Calculated properties

SrPd2P2 in I4/mmm was studied in PET-OMAD-S (machine-learned potential) (remark: without LO-TO splitting), where its top optical phonon equals 378 cm⁻¹. rocksalt silver chloride in Fm$\bar{3}$m (at a pressure of 6 GPa) was studied in DFT-PBEsol, where its calculated band gap equals 0.7 eV. Experiment gives AgCl (rock-salt, Fm-3m) at ambient pressure a band gap of 3.2 eV (300 K, indirect). Ca1 P2 Ru2 in I4/mmm was studied in DFT-PBEsol, where its density equals 6.441 g/cm³, its mean distance to the nearest neighbour equals 2.479 Å, its lattice constant a equals 4.032 Å, its lattice constant c equals 9.648 Å and its mean distance from the P site to its 5 nearest neighbours equals 2.361 Å. Experiment gives it a = 4.046, c = 9.771 Å (X-ray diffraction). Within DFT-PBE, zincblende boron arsenide (-2.4% (111) biaxial strain) is found to have a hole mass (harmonic mean over directions) of 0.244 m_e, an energy relative to the unstrained cell of 18.44 meV/atom and a mean in-plane stress, positive in tension of -9.217 GPa. Within DFT-PBEsol, As1 B2 Sb1 in R3m (-1.5% uniaxial deformation along [0001]) is found to have an elastic constant C13 of 46.88 GPa, an elastic constant C33 of 301.8 GPa, an elastic constant C44 of 95.51 GPa, an energy relative to the unstrained cell of 3.192 meV/atom, a uniaxial stress, positive in tension of -4.284 GPa and a Poisson's ratio (Hill average) of 0.177. Within SevenNet-0 (machine-learned potential), Cu2 Mo1 Ti1 in P$\bar{6}$m2 is found to have a lowest optical phonon at the zone centre (negative if imaginary) of 69.67 cm⁻¹. Within rSCAN, C2 Si1 Ti1 in P$\bar{4}$m2 (+1% (110) biaxial strain) is found to have a calculated smallest direct gap of 0.732 eV. Within DFT-PBEsol, Nb1 W3 in P4/mmm is found to have an elastic constant C13 of 183.6 GPa, an elastic constant C33 of 491.7 GPa, an elastic constant C44 of 115.7 GPa, a Drude plasma energy (mean over directions) of 7.317 eV, a Drude plasma energy (in the basal plane) of 7.281 eV and a Drude plasma energy (along c) of 7.389 eV.